DFT results

Q: What does r²SCAN give for Cd2 Hg1 S4 Zn1 in I4̄2m?
A: The V/N is 24.0 Å³ per atom.

Task: estimate the EAM (force field) result for Pd1 Ta3 in Cmmm (pressure: 4 GPa) (remark: doubtful: it relaxed to a cell whose proportions differ from the given one's by over 8%).
Answer: V/N 17.3 Å³ per atom

Task: estimate the LDA result for ZnSnGePAs in P1 (+1% biaxial strain in the (001) plane).
Answer: V/N 21.2 Å³ per atom

In the lab, SnO2 (P42/mnm) shows a volume of 11.92 Å³/atom (diffraction).
Q: What does PET-OMat-S (machine-learned potential) give for fluorite-type SnO₂ in Fm3̄m?
A: The V/N is 11.4 Å³ per atom.